DFT results

iron diantimonide [Pnnm, no. 58]
functional: PBEsol
average volume per atom: 19.3 A^3/atom
expt.: volume = 20.32 Å³/atom (diffraction)

Fe5Co2 [Fmmm]
functional: PBEsol
maximum first-shell Fe–neighbour separation r_max: 2.434 angstrom

Tl₂DyCuCl₆ [Fm3̄m, no. 225]
functional: PBEsol
net magnetic moment μ: 0.50 Bohr magnetons per atom

TaGe2 [P6222], +2.25% biaxial strain in the (0001) plane
functional: MS2
density of electronic states g(E) within roughly 0.2 eV on either side of the Fermi level: 0.367 states/eV per atom

cristobalite-type boron orthophosphate [I4̄, no. 82]
functional: PBEsol
average volume per atom: 10.7 A^3/atom
expt.: volume = 10.38 Å³/atom (diffraction)

zincblende gallium mononitride [F4̄3m, no. 216], at a pressure of 4 GPa
functional: GFN1-xTB (tight binding)
average volume per atom: 12.4 A^3/atom
expt.: GaN (P63mc) at ambient pressure: volume = 11.52 Å³/atom (diffraction)

AgCuCoSn [F-43m], at 2.5 GPa
functional: PBEsol
remark: doubtful
net magnetic moment μ: 0.14 Bohr magnetons per atom

MoWRu4Co2 [P-6m2], +2% biaxial strain in the (0001) plane
functional: PBE
average volume per atom: 14.1 A^3/atom

NaV₃Fe₂O₈ [R3m, no. 160]
functional: PBE+U
average volume per atom: 11.6 A^3/atom

InB₄As₅ [R3m, no. 160]
functional: SevenNet-l3i5 (machine-learned potential)
remark: doubtful: it relaxed to a cell whose proportions differ from the given one's by over 8%; without LO-TO splitting
highest-frequency Γ mode without LO–TO splitting: 618 1/cm

Cu₂GaInSe₄ [I4̄, no. 82], (001) biaxial strain, ε = +1.2%
functional: PBEsol
calculated band gap Eg: 0.00 eV

ZrSnSe₄ [P2/m, no. 10], (100) in-plane biaxial strain of +3%, no out-of-plane cell relaxation
functional: r2SCAN
remark: doubtful: the k-mesh, or the interpolation on it, may be too coarse
density of electronic states g(E) within roughly 0.2 eV on either side of the Fermi level: 0.175 states/eV per atom